DFT results

compound, symmetry, case, method, result, measured
orthorhombic diruthenium trisilicide, -, -, revPBE, unit-cell edge length a 11.168 Å; unit cell dimension b 9.032 Å; unit-cell edge length c 5.585 Å, "a = 10.991, b = 8.905, c = 5.495 Å (diffraction, on the paper's own axes)"
CsCl-type RhSc, -, -, PBEsol, unit-cell edge length a 3.185 Å, a = 3.206 Å (experimental lattice constant quoted from earlier work)
dicalcium ferrite, Pnma, -, r²SCANh, unit-cell edge length a 5.419 Å; unit cell dimension b 14.660 Å; unit-cell edge length c 5.574 Å, "a = 5.39, b = 14.68, c = 5.64 Å (diffraction, on the paper's own axes)"
AlMnCu2 Heusler alloy, Fm-3m, -, revPBE+D3, unit-cell edge length a 5.809 Å, "a = 5.96 Å (bcc, 298 K)"
ferroelectric lithium metaniobate, R3c, -, r²SCANh, unit-cell edge length a 5.124 Å; unit-cell edge length c 13.841 Å, "a = 5.153, c = 13.871 Å (rhombohedral ferroelectric, hexagonal setting, powder X-ray diffraction)"
calcium boride, Pm-3m, -, rVV10, unit-cell edge length a 4.142 Å, a = 4.153 Å (CaB6 type)
Mo2Bi2O9, P2_1/c, -, LAK, unit-cell edge length a 12.015 Å; unit cell dimension b 10.956 Å; unit-cell edge length c 17.065 Å; lattice parameter β 134.67 °, -
manganese thiophosphate, C2/m, -, r²SCAN0, unit-cell edge length a 6.088 Å; unit cell dimension b 10.547 Å; unit-cell edge length c 7.065 Å; lattice parameter β 106.39 °, "a = 6.077, b = 10.55, c = 6.805 Å (monoclinic layered, powder XRD, on the paper's own axes)"
chalcopyrite copper indium selenide, -, -, r²SCAN+rVV10, unit-cell edge length a 5.773 Å; unit-cell edge length c 11.622 Å, "a = 5.782, c = 11.62 Å (tetragonal)"
stannite copper cadmium tin selenide, -, -, vdW-DF-cx, unit-cell edge length a 5.837 Å; unit-cell edge length c 11.441 Å, a = 5.826 Å (tetragonal)
AlB2-type magnesium diboride, P6/mmm, -, PBE+D3, unit-cell edge length a 3.047 Å; unit-cell edge length c 3.469 Å, "a = 3.083, c = 3.52 Å (polycrystal, from 98% crystalline boron)"
α-dysprosium sesquisulfide, -, -, LAK, unit-cell edge length a 7.406 Å; unit cell dimension b 3.903 Å; unit-cell edge length c 15.338 Å, "a = 10.609, b = 3.864, c = 10.429 Å (diffraction, on the paper's own axes)"
tetragonal barium titanium oxide, -, -, revTPSS, unit-cell edge length a 3.985 Å; unit-cell edge length c 4.051 Å, "a = 3.99, c = 4.04 Å (tetragonal perovskite)"
Ba2YInTe5, Cmc21, -, PBEsol, unit-cell edge length a 4.508 Å; unit cell dimension b 20.003 Å; unit-cell edge length c 13.943 Å, "a = 4.514, b = 20.087, c = 14.093 Å (153 K, X-ray diffraction, on the paper's own axes)"
lithium ferrophosphate, Pnma, -, HSEsol, unit-cell edge length a 10.218 Å; unit cell dimension b 5.950 Å; unit-cell edge length c 4.647 Å, "a = 4.695, b = 10.319, c = 6.003 Å (olivine, powder, 300 K, Pbnm setting, X-ray diffraction, on the paper's own axes)"
Cu3N, Pm-3m, -, vdW-DF-cx, unit-cell edge length a 3.785 Å, a = 3.813 Å (anti-ReO3 type)
sodium trihydrogen selenite, P2_1/c, -, PBE, unit-cell edge length a 5.890 Å; unit cell dimension b 5.153 Å; unit-cell edge length c 11.725 Å; lattice parameter β 117.67 °, -
pyrochlore yttrium dititanate, -, -, BLYP, unit-cell edge length a 10.248 Å, "a = 10.095 Å (pyrochlore, X-ray diffraction)"
PdIn, Pm-3m, -, revPBE, unit-cell edge length a 3.330 Å, a = 3.22 Å (CsCl type)
Sn3HgCs2S8, P2_12_12_1, -, revPBE+D3, unit-cell edge length a 7.663 Å; unit cell dimension b 12.104 Å; unit-cell edge length c 17.965 Å, "a = 7.667, b = 12.341, c = 17.901 Å (293 K, diffraction, on the paper's own axes)"
NiSO4·H2O, C2/c, -, rev-vdW-DF2, unit-cell edge length a 6.764 Å; unit cell dimension b 7.673 Å; unit-cell edge length c 7.402 Å; lattice parameter β 117.13 °, "a = 6.829, b = 7.605, c = 7.463 Å (monoclinic kieserite type (alpha), single crystal, 293 K, C2/c setting, single-crystal XRD, on the paper's own axes)"
antimony sulfide bromide, Pnma, -, HSEsol, unit-cell edge length a 8.212 Å; unit cell dimension b 3.911 Å; unit-cell edge length c 9.935 Å, "a = 8.178, b = 3.934, c = 9.7 Å (diffraction, on the paper's own axes)"
elemental barium, Im-3m, -, revPBE, unit-cell edge length a 5.118 Å, "a = 5.02 Å (bcc, 298 K)"
HfAu3, Pmmn, -, BLYP, unit-cell edge length a 4.953 Å; unit cell dimension b 6.302 Å; unit-cell edge length c 5.015 Å, -
Cu2CoSnS4, I-42m, -, r²SCAN+D4, unit-cell edge length a 5.353 Å; unit-cell edge length c 10.671 Å, "a = 5.4, c = 10.796 Å (stannite, powder XRD)"
rutile zinc(II) fluoride, -, -, HSE06, unit-cell edge length a 4.740 Å; unit-cell edge length c 3.143 Å, "a = 4.703, c = 3.134 Å (rutile)"
HoMnO3, P63cm, -, PBE0, unit-cell edge length a 6.097 Å; unit-cell edge length c 11.366 Å, "a = 6.142, c = 11.42 Å (hexagonal)"
cotunnite-type SnCl2, Pnma, -, vdW-DF3-opt2, unit-cell edge length a 7.691 Å; unit cell dimension b 4.376 Å; unit-cell edge length c 9.170 Å, "a = 7.793, b = 4.43, c = 9.207 Å (diffraction, on the paper's own axes)"
NaCl-type thulium(II) telluride, -, 4f in valence, LDA, unit-cell edge length a 6.067 Å, a = 6.346 Å
η-Sn4Au, Ccce, -, RPBE, unit-cell edge length a 6.748 Å; unit cell dimension b 12.009 Å; unit-cell edge length c 6.708 Å, "a = 6.547, b = 11.757, c = 6.496 Å (X-ray diffraction, on the paper's own axes)"
K3YF6, P21/c, -, BLYP, unit-cell edge length a 6.453 Å; unit cell dimension b 6.687 Å; unit-cell edge length c 11.211 Å; lattice parameter β 124.31 °, "a = 6.338, b = 6.543 Å (single crystal, single-crystal X-ray diffraction, on the paper's own axes)"
alpha-Cd3P2, P42/nmc, -, HSE06, unit-cell edge length a 8.802 Å; unit-cell edge length c 12.364 Å, a = 8.764 Å (tetragonal)